1. (10-10) hexagonal magnesium monoxide surface (space group P6_3mc), 11.3 Å slab: DFT-HSE06 ionisation energy 5.9 eV; vs observed: MgO (Fm-3m): ionisation energy = 6.7 eV (MIES)
2. (110) orthorhombic lanthanum orthoniobate surface (space group Cmc2_1), 7.6 Å slab: DFT-PBEsol ionisation energy 5.9 eV
3. (11-20) rhombohedral ordered InP0.75As0.25 surface (space group R3m), 4.2 Å slab: HSE12 ionisation energy 5.9 eV
4. (10-10) trigonal CaMg2S3 surface (space group P-3m1), 9.8 Å slab: DFT-PBEsol ionisation energy 4.3 eV
5. (010) orthorhombic LaInPo2 surface (space group Amm2), 8.9 Å slab: DFT-HSE06 ionisation energy 4.6 eV
6. ZnO (space group Pnma), (100) surface, 8.5 Å film: DFT-r2SCAN ionisation energy 6.0 eV; vs observed: ZnO (P63mc): ionisation energy = 8 eV (approximate)
7. (100) orthorhombic Ga2AlSb3 surface (space group Cmc2_1), 6.5 Å slab: TASK ionisation energy 5.2 eV
8. (110) monoclinic ordered Ba0.2Ca0.8Te surface (space group C2/m), 8.6 Å slab: DFT-r2SCAN ionisation energy 4.9 eV
9. rhombohedral Li2OsCl6 (space group R-3), 2D sheet, number of layers: 1: r2SCAN+SOC ionisation energy 6.5 eV
10. NaSnF2Br (space group P21/m), (010) surface, 8.1 Å film: DFT-PBEsol ionisation energy 5.6 eV
11. (11-20) trigonal Mg2HgZnTe4 surface (space group P3m1), 9.0 Å slab: HSEsol ionisation energy 6.0 eV
12. (11-20) trigonal ScTlGeCl6 surface (space group P312), 6.7 Å slab: HSEsol ionisation energy 7.7 eV
13. (10-11) 4H-germanium surface, 10.9-Å-thick slab passivated with hydrogen: DFT (LDA) ionisation energy 4.5 eV
14. CuMoO4 (space group Cmcm), (110) surface, 4.8 Å film: DFT-HSE06 (remark: doubtful) ionisation energy 9.1 eV
15. (110) tetragonal Al2SiTe surface (space group I-42d), 10.5 Å slab: HISS ionisation energy 5.6 eV
16. (001) orthorhombic Lu2ZrO5 surface (space group Cmcm), 10.7 Å slab: r2SCAN+D3(BJ) ionisation energy 4.7 eV
17. (11-20) α-diiron trioxide surface (space group R-3c), 9.4 Å slab: DFT-r2SCAN ionisation energy 5.9 eV; vs observed: Fe2O3 (hematite (alpha, corundum type), R-3c): ionisation energy = 6.6 eV (film, photoelectron spectroscopy)
18. (110) tetragonal ordered Sn0.25Ge0.75 surface (space group I-42d), 6.3-Å-thick slab passivated with hydrogen: DFT-PBEsol ionisation energy 4.6 eV
19. (11-20) trigonal CsScCdCl6 surface (space group P312), 6.7 Å slab: DFT-r2SCAN ionisation energy 7.8 eV
20. Pb2SeTe (space group C2/m), (010) surface, 17.8 Å film: DFT-PBEsol ionisation energy 4.7 eV
21. CaTlTeI, substitutional Br impurity at the I site (BrI) in a sheet, on 1 of 9 sublattice sites: r2SCAN+D3(BJ) (remark: doubtful) ionisation energy 6.2 eV
22. (100) orthorhombic YMoN3 surface (space group Ama2), 5.6 Å slab: DFT-PBEsol ionisation energy 4.3 eV
23. Pb3Sn2Se5, (010)-oriented film, approximately 9 Å thick, {100} in cubic notation, with zinc replacing the outermost tin: DFT-HSE06 ionisation energy 4.8 eV
24. Sn2TeSe6, neutral Se on the Sn site (SeSn) in a sheet, 27 atoms per supercell: r2SCAN+D3(BJ) ionisation energy 5.8 eV
25. Sr2LuNbO6 (space group P21/c), (010) surface, 11.6 Å film: DFT-HSE06 ionisation energy 6.5 eV
26. (001) monoclinic RbAuSeS2 surface (space group C2/c), 13.7 Å slab: DFT (LDA) ionisation energy 5.0 eV
27. orthorhombic germanium diarsenide (space group Pbam), 2D sheet, 2-layer stack: DFT (LDA) ionisation energy 5.1 eV
28. Sr4PbSe5 (space group I4/m), (100) surface, 19.6 Å film: HISS+SOC ionisation energy 4.7 eV
29. (010) monoclinic aluminum(III) oxide surface (space group P2_1/c), 18.0 Å slab: mBEEF ionisation energy 7.8 eV
30. NpSeO5, 2D sheet: HISS ionisation energy 8.8 eV
31. (001) orthorhombic barium metasilicate surface (space group P2_12_12_1), 18.7 Å slab: PBEsol+D3 ionisation energy 4.6 eV
32. In4PAsSb2 (space group P3m1), (11-20) surface, 6.6 Å film: r2SCAN+rVV10 ionisation energy 5.3 eV